First-principles data

| formula | symmetry | system | lab value | theory | remark | result |
|---|---|---|---|---|---|---|
| NiWO4 | P21/c | (001) surface, 5.0 Å film | - | DFT (r2SCAN) | - | maximum local spin moment 1.654 μB |
| ClH2O2Tb | P21/m | - | - | PBEsol+U | not the ground state | maximum local spin moment 5.895 μB |
| Rb2FeF5 | P4/mmm | - | Rb2FeF5 (Pnma): ordered moment 3.5 μB (for Fe, extrapolated to 0 K) | HLE16 | not the ground state | maximum local spin moment 4.159 μB |
| CrISe | Pmmn | - | - | DFT (r2SCAN) | - | maximum local spin moment 3.156 μB |
| CrF6Ge2 | P-1 | 2D slab, 2 layers | - | LDA+U | - | maximum local spin moment 3.120 μB |
| NiTa2O6 | P42/mnm | - | ordered moment 1.93 μB (tri-rutile, for Ni, 2 K, neutron powder diffraction) | EV93 | - | maximum local spin moment 1.618 μB |
| Mo2S8TaV | P3m1 | neutral Ta_Mo (site 2 of 2), 36-atom cell | - | rVV10 | - | maximum local spin moment 0.831 μB |
| KInW2O8 | P-3m1 | neutral H interstitial, 36-atom cell | - | DD-r²SCANH | doubtful: the result may have an error that comes from the set-up or the analysis | maximum local spin moment 0.403 μB |
| Al10Cu2FeLa2Mo | C2 | - | - | DFT (PBEsol) | doubtful | maximum local spin moment 0.454 μB |
| MgO3V | Cmcm | - | - | AM05 | - | maximum local spin moment 0.695 μB |
| SrRuAlO6 | P312 | (11-20) surface, 10.0 Å film | - | HSEsol | - | maximum local spin moment 1.052 μB |
| Pt3S4Se4V | Pm | 2D slab, 1 layer | - | r²SCAN+D3(BJ) | - | maximum local spin moment 1.263 μB |
| NiO4V (110) surface | C2/c | 13.6 Å film | - | BLYP | - | maximum local spin moment 1.340 μB |
| Co11PbSi4 | Pm-3m | - | - | DFT (LDA) | - | maximum local spin moment 1.266 μB; magnetocrystalline anisotropy energy E_MCA (positive favors an easy axis) 0.000 meV per atom; magneto-crystalline anisotropy energy (MAE) per volume (positive values favour an easy axis) 0.000 MJ/m³; orbital magnetic moment of the most magnetic element 0.063 μB |
| ClKMoO5P | P4/nmm | Si_P, 1 in 4 | - | DFT (r2SCAN) | doubtful: the result may have an error that comes from the set-up or the analysis | maximum local spin moment 0.387 μB |
| AlO6Sc2V | R3 | - | - | DFT (r2SCAN) | - | maximum local spin moment 1.592 μB |
| MgO8Sn2Zn3 | Imm2 | neutral V_Zn (6-fold site), 28-atom cell | - | DFT (r2SCAN) | - | maximum local spin moment 0.337 μB |
| InNiO3 (11-20) surface | R3c | 5.2 Å film | - | DFT (PBEsol) | - | maximum local spin moment 0.694 μB |
| BiNa3Sb2Sr3 | - | (10-10)-oriented slab, about 14 Å thick (on the ordered crystal's own axes), with Eu for the outermost Sr | - | hybrid DFT (HSE06) | - | maximum local spin moment 6.997 μB |
| hexagonal H3HoO3 | - | - | - | DFT (PBEsol) | - | maximum local spin moment 3.902 μB |
| CuF6NiSr (100) surface | C2 | 8.1 Å film | - | HLE16 | - | maximum local spin moment 1.643 μB |
| orthorhombic CuGeO3 | - | - | - | r²SCAN+rVV10 | not the ground state | maximum local spin moment 0.688 μB |
| CaInVF6 | P312 | - | - | PBEsol+U | - | maximum local spin moment 1.894 μB |
| Al2O3 | Pbcn | Mo substituting for Al, 12.5% Mo | - | TM | doubtful: differences from other cells or methods may come from unequal k-meshes, smearings or other settings | maximum local spin moment 2.427 μB |